B20 cobalt monosilicide, +1.5% (111) biaxial strain / GGA-PBEsol (remark: without LO-TO splitting) / highest zone-center phonon: 446 cm⁻¹; vs measured: unstrained CoSi (B20 cubic, P213): highest zone-centre phonon 423.4 cm⁻¹ (single crystal, 40 K, inelastic neutron scattering)
PtPd2Ni3Si3 (Pm) / MACE-MPA-0 (machine-learned potential) (remark: without LO-TO splitting) / highest zone-center phonon: 403 cm⁻¹
tetragonal CaRb$_{2}$H$_{4}$ (I4/mmm), (110)-plane biaxial strain: -3%, cell clamped out of plane / GGA-PBEsol (remark: without LO-TO splitting) / highest zone-center phonon: 1252 cm⁻¹
Li2TaVO6 (R-3), on the lattice of Li2TaAsO6 / MACE-MPA-0+D3(BJ) (machine-learned potential) (remark: without LO-TO splitting) / highest zone-center phonon: 880 cm⁻¹
marcasite-type ruthenium diphosphide (Pnnm), +3% strain applied along the [100] axis / LDA (remark: without LO-TO splitting) / highest zone-center phonon: 505 cm⁻¹
half-Heusler NiScSb / PET-OMat-S (machine-learned potential) (remark: without LO-TO splitting) / highest zone-center phonon: 240 cm⁻¹
Ca2TiSnO6 (P4mm) / MACE-MPA-0+D3(BJ) (machine-learned potential) (remark: without LO-TO splitting) / highest zone-center phonon: 816 cm⁻¹
tetragonal ordered InP$_{0.6}$As$_{0.4}$ (I$\bar{4}$m2) / SevenNet-0 (machine-learned potential) (remark: without LO-TO splitting) / highest zone-center phonon: 301 cm⁻¹
tetragonal Sn$_{2}$SrPbO$_{6}$ (P4/mmm) / GGA-PBEsol (remark: without LO-TO splitting) / highest zone-center phonon: 736 cm⁻¹
tetragonal BiTh$_{2}$N$_{2}$ (I4/mmm), P = 4 GPa / GGA-PBEsol (remark: without LO-TO splitting) / highest zone-center phonon: 565 cm⁻¹
trigonal Al$_{2}$Ni (P$\bar{3}$m1), -2.4% strain along the [0001] axis, no transverse cell relaxation / EAM (force field) (remark: without LO-TO splitting) / highest zone-center phonon: 356 cm⁻¹
GeBiInTe$_{4}$, 2D form / PET-OMat-S (machine-learned potential) (remark: without LO-TO splitting) / highest zone-center phonon: 153 cm⁻¹
zinc-blende gallium bismide (F$\bar{4}$3m) / PET-MAD-S 1.6 (machine-learned potential) (remark: without LO-TO splitting) / highest zone-center phonon: 186 cm⁻¹
rhombohedral ZnMgGe$_{2}$O$_{6}$ (R3) / rigid-ion Morse (force field) (remark: without LO-TO splitting) / highest zone-center phonon: 865 cm⁻¹
tetragonal HfSi$_{2}$N$_{4}$ (I$\bar{4}$2d) / GGA-PBE (remark: without LO-TO splitting) / highest zone-center phonon: 887 cm⁻¹
CuAu-ordered InGaSb2 (P-4m2), +3.6% shear strain between [110] and [001] / CHGNet 0.3.0 (machine-learned potential) (remark: without LO-TO splitting) / highest zone-center phonon: 131 cm⁻¹
YSn3 (Fm-3m) / GGA-PBEsol (remark: without LO-TO splitting) / highest zone-center phonon: 108 cm⁻¹
fluorite-type CuAl$_{2}$ / PET-OMat-S (machine-learned potential) (remark: without LO-TO splitting) / highest zone-center phonon: 272 cm⁻¹
rock-salt lanthanum monosulphide / CHGNet 0.3.0 (machine-learned potential) (remark: without LO-TO splitting) / highest zone-center phonon: 172 cm⁻¹
orthorhombic ordered InP$_{0.25}$As$_{0.75}$ (Amm2) / GGA-PBE (remark: without LO-TO splitting) / highest zone-center phonon: 283 cm⁻¹
ScAlBN3 (P3m1) / PET-OMat-S (machine-learned potential) (remark: without LO-TO splitting) / highest zone-center phonon: 1157 cm⁻¹
KScF4 (I-4m2) / GGA-PBE (remark: without LO-TO splitting) / highest zone-center phonon: 564 cm⁻¹
Li2TiMoO6 (R3) / PET-OMAD-S+D3(BJ) (machine-learned potential) (remark: without LO-TO splitting) / highest zone-center phonon: 889 cm⁻¹
3C-carborundum (F$\bar{4}$3m), -1% (111) biaxial strain / Tersoff (force field) (remark: without LO-TO splitting) / highest zone-center phonon: 1018 cm⁻¹; vs measured: unstrained SiC (3C (zinc blende), F-43m): highest zone-centre phonon 797.5 cm⁻¹ (292 K, FTIR reflectance)
NaBiZr2O6 (R3), +2% biaxial strain in the (10-10) plane / r²SCAN (remark: without LO-TO splitting) / highest zone-center phonon: 763 cm⁻¹
SnMoS2Se2 (P-6m2), +3% biaxial strain in the (0001) plane / rev-vdW-DF2 (remark: without LO-TO splitting) / highest zone-center phonon: 339 cm⁻¹
orthorhombic thallium monochloride (TlCl) (Cmcm) / GGA-PBEsol (remark: without LO-TO splitting) / highest zone-center phonon: 111 cm⁻¹
orthorhombic AuCuTe (Cmcm) / GGA-PBE (remark: without LO-TO splitting) / highest zone-center phonon: 247 cm⁻¹
BaSnTe2 (R-3m) / revPBE (remark: without LO-TO splitting) / highest zone-center phonon: 114 cm⁻¹
caesium silver indium chloride double perovskite, +2% strain along the [111] axis, no transverse cell relaxation / GGA-PBEsol (remark: without LO-TO splitting) / highest zone-center phonon: 267 cm⁻¹; vs measured: unstrained Cs2AgInCl6 (Fm-3m): highest zone-centre phonon 298 cm⁻¹ (powder, Raman spectroscopy)
Fe3Co2Ni (P-3m1) / MACE-MPA-0 (machine-learned potential) (remark: without LO-TO splitting) / highest zone-center phonon: 233 cm⁻¹
InS, sheet, +0.75% uniaxial strain in its plane, at right angles to a shortest lattice vector / PET-OMAD-S (machine-learned potential) (remark: without LO-TO splitting) / highest zone-center phonon: 287 cm⁻¹